Compound  Symmetry  Theory  Volume [Å³/atom]  measured
ordered AlSb0.75As0.25  P-43m  rSCAN  27.8  -
η-Sn4Au  Ccce  DFT (PBE)  26.3  Sn4Au (Aea2): volume = 24.84 Å³/atom (diffraction)